DFT results

Within r2SCAN, InMnF3 [C2/m] (remark: not the ground state) is found to have a highest spin magnetic moment among all atomic sites of 4.350 Bohr magnetons. Within HSE06, FrRhF6 [R-3] is found to have a highest spin magnetic moment among all atomic sites of 1.201 Bohr magnetons. Within vdW-DF, a VNbO4(100) slab [P-421m] (9.4 Å thin film) is found to have a highest spin magnetic moment among all atomic sites of 1.811 Bohr magnetons. Ba8Te4PS15 [Cm] was studied in PBEsol, where its highest spin magnetic moment among all atomic sites equals 0.291 Bohr magnetons. Ni2AlO4 [I41/amd] was studied in HISS, where its highest spin magnetic moment among all atomic sites equals 1.530 Bohr magnetons. K4NiO4 [C2/m] was studied in HSE06, where its highest spin magnetic moment among all atomic sites equals 1.027 Bohr magnetons. Within rVV10, Mn substituting for V (site 1 of 2) in V2NbMoTe8 [Pmm2] (1 in 4) (remark: doubtful: the cells may be in different spin or electronic states, so their differences needn't come from the stated change) is found to have a highest spin magnetic moment among all atomic sites of 2.623 Bohr magnetons. CuFeCo4Se8 [I-4m2] was studied in r2SCAN (remark: not the ground state), where its highest spin magnetic moment among all atomic sites equals 3.282 Bohr magnetons. BaCoP2O7 [P-1] was studied in PBEsol, where its highest spin magnetic moment among all atomic sites equals 2.508 Bohr magnetons. HCuTlSO5 [P21/m] was studied in PBEsol, where its highest spin magnetic moment among all atomic sites equals 0.621 Bohr magnetons. Mn2SnS4 [Cmmm] was studied in BLYP, where its highest spin magnetic moment among all atomic sites equals 4.306 Bohr magnetons. The (100) surface of K2MnI5 [I4mm] (4.2 Å film) was studied in HSE06, where its highest spin magnetic moment among all atomic sites equals 4.321 Bohr magnetons. Within HSE06, a two-dimensional (2D) nanosheet of Co2TeO3Cl2 [P21/m] (2 ML) is found to have a highest spin magnetic moment among all atomic sites of 2.662 Bohr magnetons. Within HSE06, manganese(II) nitride [I4/mmm] is found to have a highest spin magnetic moment among all atomic sites of 3.488 Bohr magnetons. Measurements on Mn3N2 (I4/mmm) find an ordered moment of 3.4 μB (for Mn, 11 K, neutron powder diffraction). Within LDA, the neutral zinc self-interstitial in SrZnSbF [P4/nmm] (32 atoms/cell) is found to have a highest spin magnetic moment among all atomic sites of 0.000 Bohr magnetons. Ta2WVS8 [P3m1] was studied in HISS, where its highest spin magnetic moment among all atomic sites equals 1.207 Bohr magnetons.